Calculations on YPt2Zn (P4/mmm) with DFT-PBEsol yield an elastic constant C13 of 123.8 GPa, an elastic constant C33 of 216.2 GPa, an elastic constant C44 of 33.22 GPa, a Drude plasma energy (mean over directions) of 5.791 eV, a Drude plasma energy (in the basal plane) of 5.021 eV and a Drude plasma energy (along c) of 7.084 eV.

Calculations on rhombohedral Pb3GeO6 (R-3, no. 148) with DFT (r2SCAN) yield a static dielectric constant of 62.0.

With vdW-DF2, we obtain for TiMo2 (Fmmm) a density of states within about 0.2 eV of the Fermi level of 1.129 states/eV per atom and a mean Fermi velocity of 4.264 10⁵ m/s.

Calculations on TaTiGe2Si2 (Amm2) with DFT (LDA) yield a density of states within about 0.2 eV of the Fermi level of 0.508 states/eV per atom.

Calculations on tetragonal La2PdZnAs2O2 (P-4m2, no. 115) (under biaxial strain of +1.6% in the (110) plane) with DFT-PBEsol yield a lowest optical phonon at the zone centre (negative if imaginary) of 51.78 cm⁻¹.

Calculations on triclinic Cd2Zn4SeS5 (P1, no. 1) with DFT (LDA) (remark: doubtful: it includes the strain energy of another functional's geometry) yield an energy of mixing from CdZn2Se3 and CdZn2S3 in the Cc structure of 3.628 meV/atom.

Calculations on rhombohedral NaVCl6 (R-3, no. 148) with DFT (r2SCAN) (remark: doubtful) yield a static dielectric constant of 9.0.

Calculations on Sr2MgSb2 (Cmc21) with DFT-PBEsol (remark: doubtful) yield a mean electronic relative permittivity of 10.05 and a long-wavelength refractive index (mean over directions) of 3.170.

With PET-OMat-S (machine-learned potential), we obtain for Cu4SnSb10 (R3m) a volume of 32.9 Å³/atom.

Calculations on trigonal Ga3AlNAs3 (P3m1, no. 156) with SevenNet-l3i5 (machine-learned potential) yield a formation energy of -0.19 eV/atom.

Calculations on orthorhombic SnSi2 (Imma, no. 74) (under biaxial strain of -0.75% in the (001) plane) with DFT (LDA) yield a density of states within about 0.2 eV of the Fermi level of 0.127 states/eV per atom.

With DFT (r2SCAN), we obtain for cubic InNbCu4 (F-43m, no. 216) a spin polarisation near the Fermi level of 74.95 %.

With DFT-PBEsol, we obtain for orthorhombic K3Na6As2P (Immm, no. 71) (under biaxial strain of +3% in the (010) plane) (remark: without LO-TO splitting) a highest zone-center phonon of 201 cm-1.

Experiment gives unstrained AlN (wurtzite, P63mc) a static permittivity of 9.14 (300 K, reflectivity). Calculations on rock-salt aluminium nitride (under biaxial strain of -3% in the (110) plane) with DFT-PBEsol yield a static dielectric constant of 15.6.

With DFT-PBEsol, we obtain for trigonal AlGa3P4 (P3m1, no. 156) (shear strain of +3.6% between the [0001] and [1-100] directions) an energy relative to the unstrained cell of 3.281 meV/atom and a shear stress of 1.443 GPa.

Calculations on CaTiPt2In (I-4m2) with r²SCAN+SOC yield a density of states within about 0.2 eV of the Fermi level of 0.850 states/eV per atom.

With vdW-DF, we obtain for cubic HfZrPd4 (F-43m, no. 216) a density of states within about 0.2 eV of the Fermi level of 1.087 states/eV per atom.

Experimentally, TiIr3 (Pm-3m) has a volume of 14.21 Å³/atom (diffraction). Calculations on Cu3Au-type TiIr3 with hybrid DFT (HSE06) yield a volume of 14.1 Å³/atom.

Calculations on TiPtSi (P63mc) with MS1 yield a formation energy of -0.95 eV/atom.

Calculations on monoclinic CaSiGeO5 (C2/c, no. 15) with DFT-PBEsol yield a shear modulus (Hill average) of 60.48 GPa, a Young's modulus (Hill average) of 159.3 GPa, a highest zone-centre vibration of the computed cell of 956.7 cm⁻¹, an energy of mixing from CaGe2O5 and CaSi2O5 in the C2/c structure of -29.33 meV/atom, a Poisson's ratio (Hill average) of 0.317 and a longitudinal speed of sound in a polycrystal of 7.311 km/s.

With DFT (r2SCAN), we obtain for orthorhombic Eu2PdPtGe6 (Amm2, no. 38) a density of states within about 0.2 eV of the Fermi level of 0.500 states/eV per atom, a spin polarisation near the Fermi level of 32.35 %, a shear modulus (Hill average) of 34.24 GPa, a Young's modulus (Hill average) of 91.13 GPa, a largest spin moment on one atom of 6.845 μB and a Poisson's ratio (Hill average) of 0.331.

Calculations on monoclinic Lu3HfPd4 (Cm, no. 8) (+1.6% strain along [001], no Poisson relaxation) with DFT-PBEsol (remark: without LO-TO splitting) yield a highest zone-center phonon of 160 cm-1.

With DFT (r2SCAN), we obtain for SrAl4 (I4/mmm) (remark: doubtful) a density of states within about 0.2 eV of the Fermi level of 0.383 states/eV per atom.

With PBEsol+D3, we obtain for monoclinic Zn2GeSeS3 (Cm, no. 8) (remark: doubtful) a hole mass (harmonic mean over directions) of 0.402 m_e.

With DFT (r2SCAN), we obtain for tetragonal NbW (P4/nmm, no. 129) a bulk modulus of 239 GPa.

Calculations on monoclinic Li2HgSiS2Se2 (C2, no. 5) with DFT-PBEsol yield a lowest optical phonon at the zone centre (negative if imaginary) of 46.75 cm⁻¹, a mean electronic relative permittivity of 6.346 and a long-wavelength refractive index (mean over directions) of 2.519.

With PET-OMAD-S (machine-learned potential), we obtain for RbLiMgSe2 (I-4m2) a formation energy of -1.28 eV/atom.

With hybrid DFT (HSE06), we obtain for orthorhombic Ti4N3 (Cmmm, no. 65) a lowest optical phonon at the zone centre (negative if imaginary) of 223.1 cm⁻¹.

Calculations on rhombohedral Zn5S3SeTe (R3m, no. 160) (under biaxial strain of -1.5% in the (10-10) plane) with DFT-PBEsol yield a lowest optical phonon at the zone centre (negative if imaginary) of 32.69 cm⁻¹.

With hybrid DFT (HSE06), we obtain for rhombohedral CsTl2BiF6 (R3, no. 146) a density of 6.048 g/cm³, a mean distance to the nearest neighbour of 2.423 Å, a lattice constant a of 6.984 Å and a mean distance from the Tl site to its 6 nearest neighbours of 2.833 Å.

With TPSS, we obtain for tetragonal Ag4Cu3AuSb4 (I-42m, no. 121) (remark: doubtful: it includes the strain energy of another functional's geometry) a formation energy of 0.05 eV/atom.

Calculations on orthorhombic disilver selenide (Ag2Se) (Cmcm, no. 63) with DFT (r2SCAN) (remark: doubtful) yield a lattice constant c of 7.519 Å.